Computed values

We ran PBEsol on tetragonal Au1 Co2 Zr3 (space group P4/mmm, No. 123) and found that its volume per atom is 16.7 A^3/atom.
We ran SevenNet-0+D3(BJ) (machine-learned potential) on CuBO2 (space group I-42d) and found that its volume per atom is 8.2 A^3/atom.
When Ag3Al2GaS6 (space group P31m) is calculated with PBEsol, the volume per atom is 18.1 A^3/atom.
When orthorhombic Zn3 Zr2 (space group Fdd2, No. 43) is calculated with PBEsol, the volume per atom is 17.2 A^3/atom.
When VHfTaO6 (space group P42nm) is calculated with HSE06, the volume per atom is 11.6 A^3/atom.
When monoclinic Hg1 Mg2 S1 Se3 Zn1 (space group Pm, No. 6) is calculated with PBEsol, the volume per atom is 24.9 A^3/atom.
When monoclinic Br4 Cl2 K2 Nb1 (space group C2/m, No. 12) is calculated with PET-MAD-S 1.6 (machine-learned potential), the volume per atom is 30.4 A^3/atom.
When Li3CdTi4Al4Ga4 (space group Fmm2) is calculated with HISS, the volume per atom is 15.4 A^3/atom.
When orthorhombic Ag1 S1 Sb1 (space group Pnma, No. 62) is calculated with r2SCAN+D3(BJ)-ATM, the volume per atom is 26.7 A^3/atom.
When orthorhombic Ni3 Ta1 (space group Fmmm, No. 69) is calculated with PBEsol, the volume per atom is 11.9 A^3/atom. Experimentally, Ni3 Ta1 (Pmmn) has a volume of 12.34 Å³/atom (diffraction).
When hexagonal Au3 Cu2 In3 Pd1 (space group P6̄2m, No. 189) is calculated with PBEsol, the volume per atom is 16.8 A^3/atom.
We ran r²SCAN on orthorhombic Te1 Ti5 (space group Cmmm, No. 65) and found that its volume per atom is 17.7 A^3/atom.
We ran r²SCAN on tetragonal Co4 Cu1 Hf8 Rh3 (space group I4/mmm, No. 139) and found that its volume per atom is 16.4 A^3/atom.
We ran r²SCAN on Zr2Nb2Ru (space group R3m) and found that its volume per atom is 18.4 A^3/atom.
We ran rVV10 on monoclinic S2 Se2 Sn1 Zr1 (space group C2/m, No. 12) and found that its volume per atom is 25.3 A^3/atom.
We ran HSE06 on Si3GeC2 (space group Cmc21) and found that its volume per atom is 13.1 A^3/atom.
When tetragonal Ge2 Sc1 Y2 (space group P4/mbm, No. 127) is calculated with r2SCAN+D3(BJ), the volume per atom is 22.6 A^3/atom.
When tetragonal Ga3 N1 P2 (space group I4̄m2, No. 119) is calculated with PBEsol+D3(BJ), the volume per atom is 16.4 A^3/atom.
When trigonal Al1 B2 P2 Sb1 (space group P3m1, No. 156) is calculated with PBEsol, the volume per atom is 16.6 A^3/atom.
When tetragonal Ag1 Al3 P2 Te2 (space group P4̄m2, No. 115) is calculated with PBEsol, the volume per atom is 24.8 A^3/atom.
We ran PBEsol on orthorhombic Au2 Co3 Cu2 N2 Ni1 (space group Fmmm, No. 69) and found that its volume per atom is 11.0 A^3/atom.
We ran r²SCAN on CaTl3 (space group Pm-3m) and found that its volume per atom is 28.1 A^3/atom. In experiments on it, the volume is 27.54 Å³/atom (diffraction).
When Cd4ZnS5 (space group R3m) is calculated with HSE06, the volume per atom is 24.4 A^3/atom.
We ran PET-OMat-S (machine-learned potential) on WPt4Cu3 (space group I4/mmm) and found that its volume per atom is 14.3 A^3/atom.
We ran r²SCAN on tetragonal B3 P1 Ta8 (space group P422, No. 89) and found that its volume per atom is 14.1 A^3/atom.
When monoclinic O6 Ta2 Zn1 (space group C2, No. 5) is calculated with PBEsol, the volume per atom is 12.4 A^3/atom. In experiments on O6 Ta2 Zn1 (Pbcn), the volume is 11.32 Å³/atom (diffraction).
We ran PBEsol on monoclinic Au4 In4 Se1 Te7 (space group Cm, No. 8) and found that its volume per atom is 32.5 A^3/atom.
We ran PET-OMAD-S (machine-learned potential) on orthorhombic Mg1 Pd2 (space group Pnma, No. 62) and found that its volume per atom is 15.1 A^3/atom.
When orthorhombic As1 Ba2 Na3 Sb2 Sr1 (space group Amm2, No. 38) is calculated with r²SCAN, the volume per atom is 32.8 A^3/atom.
We ran PBEsol on hexagonal C1 Mg1 Ti2 (space group P6₃/mmc, No. 194) and found that its volume per atom is 15.1 A^3/atom.
When NbPtGe (space group Pnma) is calculated with r²SCAN, the volume per atom is 16.0 A^3/atom.
When tetragonal Al1 Nb2 Ta1 (space group P4/mmm, No. 123) is calculated with PET-MAD-S 1.6 (machine-learned potential), the volume per atom is 17.5 A^3/atom.